Calculated properties

When diiron silicide (Fe2Si) in Cmcm, No. 63 is calculated with r2SCAN meta-GGA, the mean atomic volume is 11.4 Å³/atom. We ran r2SCAN meta-GGA on URu3B2 in P6/mmm and found that its mean atomic volume is 12.9 Å³/atom. In the lab, it shows a volume of 12.81 Å³/atom (diffraction). When TiAgZn4 in P6/mmm, No. 191 is calculated with r2SCAN meta-GGA, the mean atomic volume is 15.1 Å³/atom. We ran r2SCAN+rVV10 on tin sesquiselenide (Sn2Se3) in R-3c, No. 167 and found that its mean atomic volume is 27.4 Å³/atom. We ran r2SCAN meta-GGA on Mg2ZnMoO6 in R3, No. 146 and found that its mean atomic volume is 10.9 Å³/atom. We ran r2SCAN meta-GGA on Zr5TiZn3 in P63/mcm, No. 193 and found that its mean atomic volume is 19.6 Å³/atom. We ran r2SCAN meta-GGA on CaAuZn in Imm2, No. 44 and found that its mean atomic volume is 21.4 Å³/atom. We ran r2SCAN+U on BiMgCrO5 in P21/c and found that its mean atomic volume is 13.8 Å³/atom. When AmO2(IO3)2 in P21/c, No. 14 is calculated with r2SCAN+rVV10, the mean atomic volume is 15.6 Å³/atom. We ran r2SCAN meta-GGA on Y2Ni3GaSi4 in P-4m2, No. 115 and found that its mean atomic volume is 15.2 Å³/atom. We ran r2SCAN meta-GGA on W6AlGe in Pm-3, No. 200 and found that its mean atomic volume is 15.3 Å³/atom. We ran r2SCAN meta-GGA on HfTi3C2Sb2 in P3m1, No. 156 and found that its mean atomic volume is 15.5 Å³/atom. We ran r2SCAN meta-GGA on LaTaN3 in Cm, No. 8 and found that its mean atomic volume is 13.6 Å³/atom. When LuNi5 in P6/mmm, No. 191 is calculated with r2SCAN meta-GGA, the mean atomic volume is 12.9 Å³/atom. Measurements on it find a volume of 13.39 Å³/atom (diffraction). When LiCuRhF6 in C2/c, No. 15 is calculated with r2SCAN meta-GGA, the mean atomic volume is 10.8 Å³/atom. We ran r2SCAN meta-GGA on Ca2Ag3ZnGa4 in P-4m2, No. 115 and found that its mean atomic volume is 20.2 Å³/atom. We ran r2SCAN meta-GGA on La2RhGe6 in P-3m1, No. 164 and found that its mean atomic volume is 20.1 Å³/atom. We ran r2SCAN meta-GGA on SrPdZnGa2 in I-4m2, No. 119 and found that its mean atomic volume is 20.2 Å³/atom. When RbSbSeO6 in P312, No. 149 is calculated with r2SCAN meta-GGA, the mean atomic volume is 15.8 Å³/atom. We ran r2SCAN+rVV10 on Cs2KSb in P63/mmc, No. 194 and found that its mean atomic volume is 49.3 Å³/atom. When KBiF6 in Ia-3 is calculated with r2SCAN meta-GGA, the mean atomic volume is 17.2 Å³/atom. When it is measured, the volume is 17.27 Å³/atom (diffraction). When AgIn5Ga in C2/c, No. 15 is calculated with r2SCAN meta-GGA, the mean atomic volume is 24.0 Å³/atom. When TiNb5Sn2 in P-4m2 is calculated with r2SCAN meta-GGA, the mean atomic volume is 18.6 Å³/atom. When LiPaMoO4 in C2/m, No. 12 is calculated with r2SCAN+U, the mean atomic volume is 12.8 Å³/atom. We ran r2SCAN meta-GGA on AgCd2(BO3)2 in P-1 and found that its mean atomic volume is 11.8 Å³/atom. We ran r2SCAN meta-GGA on Sc(Se2O6)(SeO3) in Cc, No. 9 and found that its mean atomic volume is 14.9 Å³/atom. When Na2MgUTe4 in P2/m, No. 10 is calculated with r2SCAN+rVV10, the mean atomic volume is 30.3 Å³/atom. We ran r2SCAN meta-GGA on Na2Sm2Ti3O10 in I4/mmm, No. 139 and found that its mean atomic volume is 12.1 Å³/atom. When C12H30N2O7 in R3 is calculated with r2SCAN+rVV10, the mean atomic volume is 7.3 Å³/atom. When TaMn5Al4 in P4/mmm, No. 123 is calculated with r2SCAN meta-GGA, the mean atomic volume is 14.4 Å³/atom. We ran r2SCAN meta-GGA on La2CoPtN in P4/mmm, No. 123 and found that its mean atomic volume is 19.8 Å³/atom. When AuInZrTe3 in Cmcm, No. 63 is calculated with r2SCAN+rVV10, the mean atomic volume is 27.6 Å³/atom.